DFT results

Compound	Symmetry	Case	Theory	Remark	Result	observed
GeZr4S3Se7	P3m1	-	HSE06+D3(BJ)	-	calculated electronic band gap 0.29 eV	-
Co2N	Pnnm	+2.4% biaxial strain in the (001) plane	rev-vdW-DF2	-	cell volume per atom 9.2 A^3/atom	unstrained Co2N (Pnnm): volume 9.52 Å³/atom (diffraction)
CoAl	P213	-	r²SCAN+SOC	doubtful: the gap is so narrow that the bands may be crossed or inverted	calculated minimum direct band gap 0.027 eV	-
AgAuBr2Cl2	P-1	(001)-plane biaxial strain: -3%	r²SCAN+D3(BJ)	-	cell volume per atom 25.3 A^3/atom	-
Sc2Sb	P4/nmm	-	PBEsol	-	cell volume per atom 22.4 A^3/atom	volume 23.09 Å³/atom (293 K, diffraction)
CoNi3Pd2	P3m1	on the lattice of CoNi3Cu2	HSEsol	-	magnetic moment 0.80 μB per atom	-
Ba4As2HBr	R-3m	+3% biaxial (0001) strain at constant perpendicular cell length	SevenNet-0 (machine-learned potential)	doubtful: it relaxed to a cell whose proportions differ from the given one's by over 8%	energy relative to the unstrained structure 13.71 meV/atom; mean in-plane normal stress in the tension-positive convention 2.076 GPa	-
N	Immm	pressurized to 6 GPa	HSE06+D3(BJ)	-	calculated electronic band gap 8.20 eV	N2 (Pa-3): optical gap 8.5 eV (film, 6 K, VUV absorption)
ScCo2BSi	I4mm	-	r²SCAN+rVV10	-	ΔEf -0.65 eV/atom	-
Ti3Sn	Pm-3m	+1% uniaxial deformation along [111]	PBEsol	-	lowest zone-center optical phonon frequency (negative if imaginary) 161.9 1/cm	-
Ag2Au2Al	C2/m	-	LDA	-	cell volume per atom 16.0 A^3/atom	-
Rh4As4Te3S	Cm	-	MACE-MPA-0 (machine-learned potential)	-	lowest zone-center optical phonon frequency (negative if imaginary) 98.47 1/cm	-